DFT results

- Ca2AuBi (space group Fm-3m), -1.5% biaxial strain in the (001) plane: HSE06 volume 27 A^3/atom
- trigonal Al3CuLu2 (space group P3m1, no. 156): SG4 formation energy -0.4 eV/atom
- rhombohedral GaPtSrBa (space group R3m, no. 160): WC formation energy -0.6 eV/atom
- Mo2Ag2Cu (space group I4mm): HISS DOS within ~0.2 eV of E_F 0.539 states/eV per atom
- hexagonal VW5N6 (space group P-6m2, no. 187): BEEF-vdW volume 10 A^3/atom
- D019 Co3W (space group P63/mmc, no. 194), uniaxial strain ε = -1% along [0001]: PET-OMat-S (machine-learned potential) volume 11 A^3/atom; vs lab value: unstrained Co3W (P63/mmc): volume 11.69 Å³/atom (diffraction)
- trigonal ordered Hf0.5Ti1.5Al (space group P-3m1, no. 164): HSE06 calculated energy band gap 0.0 eV
- MnGa (space group Cmcm), +2.4% shear strain between [100] and [010]: r2SCAN mean nearest-neighbour (NN) spacing 2.545 Å, minimum distance from Mn to its nearest neighbors 2.545 Å, longest Mn–neighbour distance in the first coordination sphere 3.050 Å
- monoclinic Pd2ScCd2 (space group C2/m, no. 12): LDA formation energy -0.6 eV/atom
- tetragonal AgPtW (space group P4/nmm, no. 129), ε_biax = +2.4% in the (001) plane: HSE06 calculated energy band gap 0.0 eV
- rhombohedral Ag3Ir2 (space group R-3m, no. 166): PBEsol (remark: without LO-TO splitting) ω_max(Γ) 190 cm⁻¹
- hexagonal Ag2Au3Sr (space group P6/mmm, no. 191): AM05 formation energy -0.3 eV/atom
- rhombohedral CdPb4S4Se (space group R3m, no. 160): r2SCAN (remark: doubtful) electron effective mass m* 0.19 mₑ
- orthorhombic Pb2SrBaO6 (space group Imm2, no. 44): PBEsol+D3(BJ) electron effective mass m* 0.42 mₑ
- monoclinic Fe3YLa2Si6 (space group C2/m, no. 12), applied [100]–[010] shear of +1.12%: r2SCAN (remark: without LO-TO splitting) ω_max(Γ) 390 cm⁻¹
- orthorhombic SnTe (space group Pnma, no. 62), at 1 GPa: HSE06 calculated minimum direct band gap 0.867 eV; vs lab value: SnTe (Fm-3m) at ambient pressure: band gap 0.18 eV
- cubic RuMoWV (space group F-43m, no. 216): MS2 volume 14 A^3/atom
- trigonal GeSe2 (space group P3121, no. 152): PET-MAD-S 1.6 (machine-learned potential) wavenumber of the lowest-lying optical phonon at the Brillouin zone centre (negative if imaginary) 12.80 cm⁻¹
- trigonal Ga6P2AsSb3 (space group P3m1, no. 156): SevenNet-l3i5 (machine-learned potential) (remark: without LO-TO splitting) ω_max(Γ) 332 cm⁻¹
- ScSeCl (space group Pmmn): SevenNet-l3i5+D3(BJ) (machine-learned potential) volume 24 A^3/atom
- tetragonal Mg2Cs2PSb (space group P4mm, no. 99): r2SCAN wavenumber of the lowest-lying optical phonon at the Brillouin zone centre (negative if imaginary) 53.18 cm⁻¹, mean κ_lat (T = 300 K) 1.685 W/m·K, lattice thermal conductivity κ_⊥ (normal to c) at 300 K 2.227 W/m·K, κ_L along the c axis at 300 K 0.602 W/m·K, κ_l,avg (300 K, no isotope scattering) 1.700 W/m·K
- triclinic Ba3As2P4N8O6 (space group P-1, no. 2), +2.4% strain along the [001] axis, no transverse cell relaxation: PBEsol static k value 14
- orthorhombic Al2GaN3 (space group Cmc21, no. 36): PBEsol volume 11 A^3/atom
- pyrochlore Hf2Lu2O7 (space group Fd-3m, no. 227): MACE-MPA-0 (machine-learned potential) bulk modulus K 193 GPa
- cubic TaAlCa2O6 (space group Fm-3m, no. 225): PBEsol (remark: without LO-TO splitting) ω_max(Γ) 917 cm⁻¹
- tetragonal AgCu3Cl4 (space group I-42m, no. 121): GW (G₀W₀@HSE06) calculated minimum direct band gap 2.454 eV
- rhombohedral TiCu2Br6 (space group R-3, no. 148): rVV10 wavenumber of the lowest-lying optical phonon at the Brillouin zone centre (negative if imaginary) 43.34 cm⁻¹
- La3YO (space group Pm-3m): sX-LDA (remark: doubtful) DOS within ~0.2 eV of E_F 0.708 states/eV per atom
- β-As2Te3 (space group R-3m), -3% uniaxial strain along [0001]: LDA (remark: without LO-TO splitting) ω_max(Γ) 194 cm⁻¹; vs lab value: unstrained As2Te3 (R-3m): highest zone-centre phonon 198.3 cm⁻¹ (powder, 295 K, Raman scattering)
- tetragonal Sn4Rh4Ca3Sr (space group I4mm, no. 107): PBEsol+DMFT calculated energy band gap 0.0 eV
- cubic Cu5La (space group F-43m, no. 216): PBEsol DOS within ~0.2 eV of E_F 0.491 states/eV per atom, G_VRH 32.34 GPa, polycrystalline Young's modulus (Hill) 88.64 GPa, C11 159.2 GPa, C12 91.61 GPa, C44 31.39 GPa
- Hg3ZnS4 (space group R3m): SevenNet-0 (machine-learned potential) G_VRH 13.77 GPa, polycrystalline Young's modulus (Hill) 37.86 GPa, C11 71.04 GPa, C12 40.69 GPa, C13 35.61 GPa, C33 87.96 GPa